## AlB2 (P6/mmm)
HSE06 results
remark: without LO-TO splitting
ω_max(Γ): 1014 cm^-1
measured: highest zone-centre phonon 980 cm⁻¹ (hexagonal AlB2-type, Raman scattering)

## orthorhombic In1 Si1 Te4 Tl1 Zn1 (I222, No. 23), uniaxially strained by +1% along [100]
HSE06 results
atomic volume: 31.1 A^3/atom

## CdGaSbSe (R3m), -3% biaxial strain in the (0001) plane
HSE06 results
theoretical lowest direct bandgap: 0.800 eV
strain energy per atom: 19.06 meV atom⁻¹
half-trace of the in-plane stress tensor (compression negative): -3.500 GPa

## tetragonal barium molybdate, uniaxially strained by +1.6% along [100]
PBEsol results
remark: without LO-TO splitting
ω_max(Γ): 891 cm^-1
measured: unstrained BaMoO4 (I41/a): highest zone-centre phonon 892 cm⁻¹ (spontaneous Raman)

## PbCl2-type calcium fluoride
optB88-vdW results
atomic volume: 12.6 A^3/atom
measured: CaF2 (Fm-3m): volume 13.58 Å³/atom (diffraction)

## rhombohedral As1 Bi1 Lu2 (R-3m, No. 166)
CHGNet 0.3.0 (machine-learned potential) results
atomic volume: 26.4 A^3/atom

## tetragonal Al2 Cu1 Ni1 Ru2 Ti2 (P-4m2, No. 115)
r2SCAN results
density: 7.309 g cm⁻³
avg. NN distance r_NN: 2.590 angstrom
a-axis length: 4.226 angstrom
unit-cell edge length c: 6.032 angstrom
average nearest-neighbor distance at the 8-coordinate Ru site: 2.596 angstrom

## tetragonal Ca1 Mn1 Sn1 (P4/nmm, No. 129), same cell size and shape as CaRhSn
HSE06 results
remark: without LO-TO splitting
ω_max(Γ): 236 cm^-1